- Cr2TiNbN4 (P2/m, monoclinic), ferromagnetic alignment: HSE06 hybrid DFT net spin moment 0.4 Bohr magnetons per atom
- VNi5 (C2/m, monoclinic): PET-OMat-S (machine-learned potential) arithmetic mean of the Voigt and Reuss shear moduli 91.71 GPa, Young's modulus (Voigt–Reuss–Hill average) 238.8 GPa, νH 0.302, longitudinal acoustic velocity (polycrystalline average) 6.110 km/s, polycrystalline shear wave velocity 3.256 km/s, Debye temperature from elastic constants 486.7 K
- Ba3In2As2P2 (Cm, monoclinic), under biaxial strain of +0.75% in the (001) plane: HSE06 hybrid DFT volume 32 A^3/atom
- AlNi5 (Cmmm, orthorhombic): HSE06 hybrid DFT (remark: doubtful: it includes the strain energy of another functional's geometry) formation energy per atom -0.3 eV atom⁻¹
- Nb6GaPt (Pm-3, cubic): SevenNet-0 (machine-learned potential) (remark: without LO-TO splitting) ω_max(Γ) 185 cm^-1
- Ca3Ag2Ga (P4/mmm, tetragonal), (100) plane strained biaxially by +2%, remaining dimensions unchanged: HISS N(E) within ~0.2 eV of EF 0.531 states/eV per atom, ΔE vs. the undeformed cell 5.352 meV/atom, mean in-plane stress (negative in compression) 1.592 GPa
- Rh8Ge (I4/mmm, tetragonal), (110) plane strained biaxially by +3%, remaining dimensions unchanged: DFT (PBEsol) calculated Eg 0.0 eV
- C10H2Br2O2S2 (C2/c, monoclinic): r2SCAN+D3(BJ) volume 15 A^3/atom [experimental value: volume = 14.72 Å³/atom (100 K, diffraction)]
- Ga2AlNSb2 (P3m1, trigonal): r2SCAN meta-GGA formation energy per atom 0.1 eV atom⁻¹
- MoPd3Rh5 (Imm2): HSE06 hybrid DFT N(E) within ~0.2 eV of EF 0.654 states/eV per atom
- Al4CO4 (Cmc21): DFT-LDA (remark: doubtful: it includes the strain energy of another functional's geometry) formation energy per atom -2.6 eV atom⁻¹ [experimental value: formation enthalpy = -2303 kJ/mol (powder, 298.15 K, vapour pressure measurements)]
- Hg2Zn3Te5 (I-4m2, tetragonal), under biaxial strain of +1.5% in the (001) plane: DFT (PBEsol) ΔE vs. the undeformed cell 1.990 meV/atom, mean in-plane stress (negative in compression) 0.768 GPa
- Co2CuAl4 (R-3m): MACE-MPA-0 (machine-learned potential) incompressibility 142 GPa
- Sc2C (P-3m1, trigonal): optB88-vdW reflectivity R(λ = 589 nm) 37.76 %, optical constant n at 589 nm 2.732, imaginary part of the refractive index at 589 nm 1.905, optical constant n at 193 nm 1.339, imaginary part of the refractive index at 193 nm 1.982
- GaAlPAs (Pmm2, orthorhombic), external pressure of 3 GPa: HSE06 hybrid DFT calculated direct gap Eg,dir 2.125 eV
- NiTe2 (Pa-3, cubic), using the PdTe2 cell parameters: r2SCAN meta-GGA arithmetic mean of the Voigt and Reuss shear moduli 16.50 GPa, Young's modulus (Voigt–Reuss–Hill average) 42.86 GPa, stiffness matrix element C11 47.93 GPa, stiffness matrix element C12 29.36 GPa, stiffness matrix element C44 24.23 GPa, νH 0.299